Ba₃CdO₄ in Cmmm, No. 65 | DFT (PBEsol) (remark: without LO-TO splitting) | highest zone-center phonon frequency: 440 cm⁻¹
C6H7N3O3 in P21/c, +1.6% biaxial strain in the (001) plane | PET-OMat-S+D3(BJ) (machine-learned potential) | volume: 9 Å³ per atom [experimental value: unstrained C6H7N3O3 (P21/c): volume 8.66 Å³/atom (120 K, diffraction)]
NbWMoSe₆ in Cm, No. 8 | r2SCAN+D3(BJ) | lattice constant a: 12.89 Å | lattice constant b: 3.363 Å | lattice constant c: 10.07 Å | density: 7.499 g/cm³ | mean distance to the nearest neighbour: 2.534 Å | β of the conventional cell: 120.8 °
ordered In₀.₈Al₀.₂P₀.₆Sb₀.₄ in Imm2, No. 44 | HSE06 hybrid DFT | formation energy: -0.3 eV per atom
CdNi₃O₄ in Pm-3n, No. 223 | CHGNet 0.3.0 (machine-learned potential) | bulk modulus: 97 GPa
Nd₂Rh₂Al in Immm, No. 71, at a pressure of 5 GPa | CHGNet 0.3.0 (machine-learned potential) | volume: 21 Å³ per atom
Fe7Pt2Co5 in P4/mmm, at 6 GPa | DFT (PBEsol) | lattice constant a: 2.699 Å | lattice constant c: 21.83 Å | density: 11.24 g/cm³ | mean distance to the nearest neighbour: 2.428 Å | shortest distance from Pt to its first shell of neighbours: 2.637 Å | longest distance from Pt to its first shell of neighbours: 2.699 Å
Ag₂SnS₂Te in Cmc2₁, No. 36 | DFT (PBEsol) | volume: 26 Å³ per atom
Zr₂CoRuSi₂ in C2/m, No. 12 | DFT (PBEsol) | volume: 15 Å³ per atom
As4N6O in Pnnm, on the lattice of P4N6O | DFT (PBEsol) | hole mass (harmonic mean over directions): 1.746 m_e
Rh₅MgAl₄ in P4/mmm, No. 123 | DFT (PBEsol) (remark: without LO-TO splitting) | highest zone-center phonon frequency: 408 cm⁻¹
TaPd₆Al in P4/mmm, No. 123, +2% uniaxial strain parallel to [001] | r2SCAN meta-GGA | volume: 15 Å³ per atom
La2Rh2PdGa3 in Amm2 | DFT (PBEsol) | formation energy: -0.8 eV per atom
ZrPtSi in Pnma, No. 62, +1.2% uniaxial strain parallel to [100] | r2SCAN+SOC | energy relative to the unstrained cell: 1.664 meV/atom | uniaxial stress, positive in tension: 2.714 GPa
Mn₂CoInN in P4/mmm, No. 123 | sX-LDA | net magnetic moment: 1.9 μB per atom
Na₂LiCu₃C₆ in R32, No. 155 | HSE06 hybrid DFT | formation energy: 0.3 eV per atom
SiS₂ (silicon disulfide) in C2/c, No. 15 | DFT (PBEsol) | volume: 21 Å³ per atom [experimental value: SiS2 (I-42d): volume 21.34 Å³/atom (diffraction)]
C₄Cl₃CoO₄Ge in R3, No. 146, at a pressure of 1.5 GPa | r2SCAN+D3(BJ) | volume: 17 Å³ per atom
Cu2ZnSnS4 in Pmn21, at 8 GPa | DFT (PBEsol) | onset of strong absorption (10 per μm): 1.938 eV | reflectance at 589 nm: 29.00 % | refractive index at 589 nm: 3.227 | extinction coefficient at 589 nm: 0.559 | refractive index at 193 nm: 2.367 | extinction coefficient at 193 nm: 1.931 [experimental value: Cu2ZnSnS4 (I-4) at ambient pressure: refractive index 2.812 (at 619.9 nm, 300 K, spectroscopic ellipsometry)]
Zr₃Ni₄Ge₄ in Immm, No. 71, biaxially strained by +1.2% in the (001) plane | r2SCAN meta-GGA | density of states within about 0.4 eV of the Fermi level: 0.405 states/eV per atom | energy relative to the unstrained cell: 4.111 meV/atom | mean in-plane stress, positive in tension: 3.838 GPa
Sc2YAlN4 in P4mm | PET-OMat-S (machine-learned potential) | volume: 12 Å³ per atom
Ir₃AgCu₂ in P3m1, No. 156 | MACE-MPA-0 (machine-learned potential) | shear modulus (Hill average): 81.50 GPa | Young's modulus (Hill average): 216.5 GPa | elastic constant C11: 404.2 GPa | elastic constant C12: 184.2 GPa | elastic constant C13: 111.6 GPa | elastic constant C33: 306.7 GPa
B₅NPSb₃ in Cm, No. 8 | DFT (PBEsol) | volume: 14 Å³ per atom
ZnPb4SeTe4 in Imm2 | DFT (PBEsol) | volume: 40 Å³ per atom